Computed values

compound	space group	system	method	remark	result	expt.
Cd2Sn2C3	R3m	-	GGA-PBEsol	-	mean density of states in a window of roughly ±0.2 eV centred on EF 0.206 states/eV per atom	-
B1 MgO	-	-	GGA-PBE	-	static dielectric constant κ 11.2	static permittivity = 9.83 (300 K, capacitance at 1 kHz)
RuCo2Al	Fm-3m	-	MACE-MPA-0 (machine-learned potential)	-	formation energy per atom -0.11 eV/atom	-
NaAlGa	P4/nmm	-	PBE+D3(BJ)	-	formation energy per atom -0.08 eV/atom	-
MgZn2O3	P3m1	-0.75% (10-10) biaxial strain	GGA-PBEsol	-	electron band mass 0.22 m_0	-
FePt	Pm-3m	-	GGA-PBEsol	not the ground state; without LO-TO splitting	highest-frequency Γ mode without LO–TO splitting 175 cm^-1	-
ZnGa2S4	Aem2	-	PET-MAD-S 1.6 (machine-learned potential)	-	formation energy per atom -0.91 eV/atom	-
β-GaN	-	+3% (110) biaxial strain	DFT-LDA	-	electron band mass 0.14 m_0	unstrained GaN (zincblende, F-43m): electron mass = 0.15 m_e
Hf4ZrN5	Immm	-	r²SCAN+rVV10	-	mean density of states in a window of roughly ±0.2 eV centred on EF 0.289 states/eV per atom	-
Co3Ni4Ag	P2/m	-	EAM (force field)	without LO-TO splitting	highest-frequency Γ mode without LO–TO splitting 297 cm^-1	-
GeSi5N8	Pm	+1.5% (001) biaxial strain	GGA-PBEsol	-	longest center-to-vertex distance in the N coordination polyhedron 1.844 Å; lattice strain Δd/d0 of the (001) planes -1.126 %	-
InGaS2	R3m	-	PET-OMAD-S+D3(BJ) (machine-learned potential)	-	K0 40 GPa	-
rock-salt SnP	Fm-3m	-	GGA-PBEsol	-	unit-cell edge length a 5.516 Å; crystal density 5.923 g cm⁻³; average distance from each atom to its closest neighbor 2.758 Å	a = 5.536 Å (NaCl type, high-pressure phase quenched to ambient, powder X-ray diffraction), density = 5.86 g/cm³ (NaCl type, high-pressure phase quenched to ambient, powder X-ray diffraction)
BaSrCoNiO5	Pmmm	at p = 4 GPa	GGA-PBE	-	longest center-to-vertex distance in the Ba coordination polyhedron 2.768 Å; relative change in volume ΔV/V0 -3.152 %	-
CoMn	Pm-3m	-	GGA-PBE	-	K0 195 GPa	-
tetragonal Sr2MgWO6	-	at p = 10 GPa	GGA-PBE	-	mean electronic dielectric constant ε∞ 4.399; direction-averaged n(0) 2.097; refractive index difference ne − no 0.017	-
Ge5Si3	P3m1	+0.5% (0001) biaxial strain	GGA-PBE	-	atomic volume 22.5 Å³ per atom	-
BN	Fmm2	-2.4% (010) biaxial strain	HSE06@PBE	-	calculated min. direct gap 6.109 eV	BN (hexagonal (h-BN), P63/mmc): smallest direct gap = 6.45 eV (film, doped, 300 K, photocurrent excitation spectroscopy)
TaMnB2	Amm2	under biaxial strain of +1.5% in the (010) plane, other dimensions fixed	PW91	-	mean density of states in a window of roughly ±0.2 eV centred on EF 0.555 states/eV per atom; mean carrier speed at the Fermi energy 2.941 10⁵ m/s; near-EF spin polarization 34.91 %; highest spin moment of any atom 1.786 μ_B	-
Ge3Sb4	P31c	-	GGA-PBEsol	-	formation energy per atom 0.20 eV/atom	-
LiMnSeTe	Cm	+3% [100] uniaxial strain, lateral dimensions fixed	PET-OMat-S (machine-learned potential)	doubtful: it relaxed to a cell whose proportions differ from the given one's by over 8%	total energy per atom referenced to zero strain 3.458 meV atom⁻¹; σ (uniaxial, tension positive) 1.431 GPa	-
Sr2Co2O5	P4/mmm	FM ordering	r²SCAN	-	mean density of states in a window of roughly ±0.2 eV centred on EF 0.433 states/eV per atom; near-EF spin polarization -80.83 %; highest spin moment of any atom 2.488 μ_B	SrCoO2.5 (Ima2): ordered moment = 3.12 μB (for Co, give or take 0.13, the larger of two, on the octahedral site, at 10 K, by neutron diffraction, on a powder)
Ca2TiZrO6	P4/mmm	-	GGA-PBEsol	-	atomic volume 12.5 Å³ per atom	-
hcp Ag	P63/mmc	-1% biaxial strain in the (0001) plane	EAM (force field)	-	atomic volume 17.0 Å³ per atom	unstrained Ag (P63/mmc): volume = 17.81 Å³/atom (diffraction)